Simulation summary

* NiTi3Si4 (space group Pmc21), -1% biaxial strain in the (001) plane: PBE volume per atom 14 A^3/atom
* Ag3Cu3N2 (space group P-4m2), +1.5% uniaxial strain along [110]: PET-OMat-S (machine-learned potential) volume per atom 17 A^3/atom
* LiBiO3 (space group R-3c), -3% biaxial strain in the (0001) plane: PBEsol volume per atom 12 A^3/atom
* ZrHfH2 (space group Pmm2): PET-OMat-S (machine-learned potential) volume per atom 13 A^3/atom
* Nb2CS MAX phase: MACE-MPA-0 (machine-learned potential) volume per atom 14 A^3/atom
* Ga4As3P (space group Pmm2): r2SCAN volume per atom 22 A^3/atom
* Al2ScYN4 (space group Pmm2), -4.5% uniaxial strain along [100]: PBEsol volume per atom 10 A^3/atom
* Pd2TiZrSi4 (space group Pm): PBEsol volume per atom 15 A^3/atom
* TiZr2HfO8 (space group Cm), at 8 GPa: PBE volume per atom 13 A^3/atom
* SnS2O6 (space group Pa-3): SevenNet-l3i5 (machine-learned potential) volume per atom 15 A^3/atom
* In2Ga2N3Sb (space group Pm): PET-MAD-S 1.6 (machine-learned potential) volume per atom 16 A^3/atom
* Co3Cu5 (space group P-6m2): PBEsol volume per atom 12 A^3/atom
* Zn3MgO4 (space group P-43m), +3% uniaxial strain along [001]: PET-MAD-S 1.6+D3(BJ) (machine-learned potential) volume per atom 12 A^3/atom
* PbS (lead sulphide) (space group P63/mmc): PBEsol volume per atom 26 A^3/atom [expt.: PbS (Fm-3m): volume = 25.91 Å³/atom (150 K, diffraction)]
* hcp ruthenium metal (space group P63/mmc), -1% biaxial strain in the (0001) plane: LDA volume per atom 13 A^3/atom [expt.: unstrained Ru (P63/mmc): volume = 13.55 Å³/atom (diffraction)]
* TiVCo2Si2 (space group P21/m), -2% biaxial strain in the (001) plane: MACE-MPA-0 (machine-learned potential) volume per atom 12 A^3/atom
* Nb3Te4 (space group P63/m): PET-MAD-S 1.6 (machine-learned potential) volume per atom 27 A^3/atom [expt.: volume = 25.69 Å³/atom (diffraction)]
* Sn2GeSi7 (space group Cm), +1% biaxial strain in the (010) plane: PBE volume per atom 24 A^3/atom
* wurtzite cadmium(II) selenide (space group P63mc), +1.6% biaxial strain in the (11-20) plane: PBE volume per atom 30 A^3/atom [expt.: unstrained CdSe (P63mc): volume = 28.05 Å³/atom (diffraction)]
* CoRu2Mn (space group Imm2): PET-OMat-S (machine-learned potential) volume per atom 13 A^3/atom
* MgSiO3 (magnesium metasilicate) (space group Cm): r2SCAN volume per atom 10 A^3/atom [expt.: MgSiO3 (Pbca): volume = 10.40 Å³/atom (diffraction)]
* AlB2-type TaB2 (space group P6/mmm): r2SCAN volume per atom 9 A^3/atom [expt.: volume = 8.81 Å³/atom (diffraction)]
* InScN2 (space group P4/mmm): SevenNet-l3i5 (machine-learned potential) volume per atom 12 A^3/atom
* Ni3Ag3Al2 (space group Pmm2), +2% biaxial strain in the (001) plane: LDA volume per atom 13 A^3/atom